First-principles data

Compound & Symmetry & System & Theory & Mean atomic volume [Å³ per atom] & expt. \\
\hline
FeB-type TiSi & Pnma & +2% uniaxial strain along [100] & PET-OMat-S (machine-learned potential) & 15.1 & - \\
NbWSe4 & P-6m2 & - & r2SCAN+rVV10 & 21.4 & - \\
magnesium sulphide & P63mc & - & PBEsol & 22.5 & MgS (Fm-3m): volume = 17.61 Å³/atom (diffraction) \\
L10 NiCu & P4/mmm & +1% [110] uniaxial strain & PET-OMat-S (machine-learned potential) & 11.2 & - \\